## BaPdLiGa (space group R3m)
SevenNet-0 (machine-learned potential) results
mean atomic volume: 25 Å3/atom

## Y2CuAl (space group P4/mmm)
PET-OMat-S (machine-learned potential) results
single-crystal elastic constant C44: 47.24 GPa
Poisson's ratio from the Hill-averaged bulk and shear moduli: 0.282
polycrystalline P-wave velocity: 4.626 km/s
S-wave velocity of the polycrystalline material: 2.550 km/s
Debye temperature derived from elastic moduli: 300.7 K

## InAs2Al2P5 (space group C2221)
r2SCAN results
E_f: -0.2 eV atom⁻¹

## AsGaSe2Te (space group R3m), at 8 GPa
rev-vdW-DF2 results
mean atomic volume: 21 Å3/atom

## Li2CdGeS3Se (space group Cm)
PET-OMat-S (machine-learned potential) results
bulk modulus: 38 GPa

## Ba2MnNbO6 (space group Fm-3m), moments aligned ferromagnetically
PBEsol results
total magnetic moment per atom: 0.4 μ_B/atom

## Ru2PtPdNi4 (space group Pmm2), with the lattice vectors of Fe2PtPdNi4
LDA results
density of states N(E) averaged over approximately EF ± 0.2 eV: 1.670 states/eV per atom

## SrSn2Se3 (space group Immm)
r2SCAN results
mean atomic volume: 29 Å3/atom

## eta-AuSn4 (space group Ccce), starting from the Ccca structure
PET-MAD-S 1.6 (machine-learned potential) results
mean atomic volume: 26 Å3/atom
measured: AuSn4 (Aea2): volume 24.84 Å³/atom (diffraction)

## BaBi2S4 (space group Cmcm), with the lattice vectors of SrBi2S4
r2SCAN results
average nearest-neighbor distance ⟨dNN⟩: 2.780 Å
Ba-site bond length averaged over the 6 nearest neighbours: 3.125 Å

## Y2CuAgSe4 (space group C2/m), C2/m configuration, 100% heteroatomic pairs
PBEsol results
calculated band gap Eg: 0.8 eV

## Zr4RhPdP2 (space group Pm)
optB88-vdW results
density of states N(E) averaged over approximately EF ± 0.2 eV: 0.692 states/eV per atom

## Mo2Cr2C3 (space group C2/m), [010] axis strained uniaxially by +1.5%
r2SCAN results
cell length a: 10.01 Å
b lattice parameter: 3.069 Å
unit cell dimension c: 5.070 Å
D_calc: 7.386 g/cc
average nearest-neighbor distance ⟨dNN⟩: 1.996 Å
smallest first-neighbour distance of carbon: 1.952 Å

## scheelite lutetium vanadate, [100] axis strained uniaxially by +1.6%
PBEsol results
CBM effective mass: 2.08 m_0

## elemental fluorine (space group Fmmm), under 4 GPa
LDA results
mean atomic volume: 10 Å3/atom

## Rb3RhH6 (space group Fm-3m)
PBEsol+DMFT results
maximum dynamically screened moment of a d shell in the paramagnetic state: 0.000 Bohr magnetons
largest instantaneous d-shell magnetic moment: 1.056 Bohr magnetons

## γ′-tetracobalt nitride, [001] axis strained uniaxially by +2%
SevenNet-l3i5 (machine-learned potential) results
strain-induced change in total energy: 1.642 meV atom⁻¹
uniaxial stress σ (positive in tension): 2.570 GPa

## CdSiN2 (space group I-42d), (001)-plane biaxial strain: -2.4%
PBEsol results
calculated band gap Eg: 1.8 eV

## Mg2AsBiO6 (space group R3), with the lattice vectors of Mg2ScBiO6
PBEsol results
single-crystal elastic constant C13: 82.47 GPa
single-crystal elastic constant C33: 200.1 GPa
single-crystal elastic constant C44: 62.70 GPa
Poisson's ratio from the Hill-averaged bulk and shear moduli: 0.291
polycrystalline P-wave velocity: 5.982 km/s
S-wave velocity of the polycrystalline material: 3.247 km/s

## TiBr2I2 (space group Cmmm), +3.6% shear strain between [001] and [100]
rev-vdW-DF2 results
strain-induced change in total energy: 0.851 meV atom⁻¹
τ: 0.236 GPa

## CsInTe (space group Cmcm)
PET-OMat-S (machine-learned potential) results
bulk modulus: 14 GPa

## Cd3S2Se (space group R3m)
r2SCAN0 results
calculated band gap Eg: 2.7 eV

## WZnAl2 (space group I4/mmm)
r2SCAN results
E_f: -0.2 eV atom⁻¹

## CsCdCoH6 (space group P312), under 3 GPa
optB86b-vdW results
calculated band gap Eg: 1.8 eV

## α-quartz silicon(IV) oxide (space group P3_221)
DD-r2SCANH results
calculated lowest direct band-gap energy E_dir: 10.68 eV
measured: SiO2 (P42/mnm): optical gap 8.75 eV (single crystal, 290 K, optical absorption threshold)

## Na2LiRhH6 (space group P-3m1)
r2SCAN results
E_f: -0.4 eV atom⁻¹

## CsTlRuF6 (space group F-43m)
WC results
remark: doubtful: it includes the strain energy of another functional's geometry
E_f: -2.0 eV atom⁻¹

## KOsOBr4 (space group C2/m), uniaxial [001] strain of -2.4%, laterally clamped
MS-PBEl results
density of states N(E) averaged over approximately EF ± 0.2 eV: 0.916 states/eV per atom

## Ca2CuInO3S (space group P4/nmm), on the lattice of Sr2CuInO3S
r2SCAN results
calculated lowest direct band-gap energy E_dir: 0.520 eV

## CrRuFeAl (space group F-43m)
PBEsol results
remark: without LO-TO splitting
highest optical phonon frequency at Γ: 369 1/cm

## Ga3Al3P4N2 (space group P3m1), (11-20)-plane biaxial strain: -1.2%
HSE06 results
calculated band gap Eg: 0.6 eV

## carbon dioxide (space group Pbcn)
GW (G0W0@HSE06) results
calculated band gap Eg: 10.9 eV